Simulation summary

Ru3LaGeSi [No. 188] by DFT (PBEsol) => lattice constant a 5.600 Å, lattice constant c 7.364 Å, density 9.014 g/cm³, mean distance to the nearest neighbour 2.574 Å
neodymium oxyselenide (Nd2O2Se) [No. 164], +1% biaxial strain in the (0001) plane by DFT (PBE) => volume 19.6 Å³ per atom [observed: unstrained Nd2O2Se (P-3m1): volume = 19.12 Å³/atom (diffraction)]
alpha-cristobalite silica [No. 92], +1% uniaxial strain along [001] by DFT (PBEsol) => lattice constant a 5.053 Å, lattice constant c 7.107 Å, density 2.199 g/cm³, mean distance to the nearest neighbour 1.620 Å, shortest distance from O to its first shell of neighbours 1.620 Å, longest distance from O to its first shell of neighbours 1.620 Å [observed: unstrained SiO2 (cristobalite, tetragonal, P41212): density = 2.3 g/cm³; unstrained SiO2 (α-cristobalite, P41212): a = 4.971, c = 6.928 Å]
ZrHf5CN5 [No. 156], at 8 GPa by DFT (PBE) => theoretical band gap 0.00 eV
WMoSe4 [P21/m] by DFT (PBE) (remark: doubtful: it includes the strain energy of another functional's geometry) => formation energy -0.48 eV per atom
Zn4SO7 [F-43m] by PET-MAD-S 1.6 (machine-learned potential) => bulk modulus 142 GPa
rubidium tetrachloroplatinate (Rb2PtCl4) [No. 123] by DFT (PBEsol) (remark: doubtful) => hole mass (harmonic mean over directions) 6.787 m_e
SnGeRhVSe6, sheet by DFT (PBE) => mean distance to the nearest neighbour 2.495 Å, height between the outermost atoms 3.838 Å, lattice constant a 6.559 Å, mean distance from the Se site to its 3 nearest neighbours 2.552 Å
TaSiC2 [No. 156] by revPBE => density of states within about 0.4 eV of the Fermi level 0.188 states/eV per atom
Cu2HfSc [No. 123], +0.5% uniaxial strain along [100] by DFT (PBEsol) => volume 16.5 Å³ per atom
ordered Ga0.75Al0.25N [No. 156], +1% biaxial strain in the (10-10) plane, other dimensions held by PET-OMat-S (machine-learned potential) => energy relative to the unstrained cell 3.028 meV/atom, mean in-plane stress, positive in tension 4.139 GPa
SnGe4Si [No. 44], -1% biaxial strain in the (001) plane by SevenNet-l3i5 (machine-learned potential) => energy relative to the unstrained cell 1.483 meV/atom, mean in-plane stress, positive in tension -0.968 GPa
ordered Cd0.875Hg0.125S [No. 8] by SevenNet-0 (machine-learned potential) => shear modulus (Hill average) 13.23 GPa, Young's modulus (Hill average) 36.55 GPa
SbAsP2 [No. 1], +6.75% shear strain between [010] and [100] by DFT-LDA (remark: without LO-TO splitting) => highest zone-center phonon frequency 327 cm⁻¹
ZnAl3 [No. 221] by DFT (PBE) (remark: without LO-TO splitting) => highest zone-center phonon frequency 290 cm⁻¹
CrHg2O4, freestanding sheet by DFT (PBE) => ionization potential 7.60 eV